crystal, space group, method, average volume per atom [Å^3/atom], experiment
DyFe2B6, Immm, r²SCAN, 8.9, -
Ac2O2(O2), C2/m, r²SCAN, 17.7, -
Fe5Al3, Im-3m, r²SCAN, 12.5, -
Lu2ZnGaGeAsO2, R3m, r²SCAN, 16.9, -
Li2In3Ge3, P-6m2, r²SCAN, 23.1, -
Hg3TaF6, C2/m, r2SCAN+rVV10, 16.4, -
Bi3Po2Te2, R-3m, r2SCAN+rVV10, 35.6, -
ordered Hf0.5Zr2.5N2, C2/m, r²SCAN, 14.5, -
Ba6SrZr(BO3)6, R-3, r²SCAN, 14.6, -
In3S4, I-43d, r²SCAN, 22.3, In3S4 (Fd-3m): volume 22.02 Å³/atom (diffraction)
Nb2Mo2C3, Cmmm, r²SCAN, 11.9, -
CdP2, I4122, HSE06, 22.4, CdP2 (Pna21): volume 23.07 Å³/atom (diffraction)
Al2TiO5, P-1, HSE06, 9.3, -
KNbS2, P-6m2, r2SCAN+rVV10, 19.8, KNbS2 (P63/mmc): volume 19.65 Å³/atom (diffraction)
WO3, P63/m, r2SCAN+U, 15.4, WO3 (P21/c): volume 13.22 Å³/atom (diffraction)
3R-NbS2, -, vdW-DF3-opt2, 19.1, -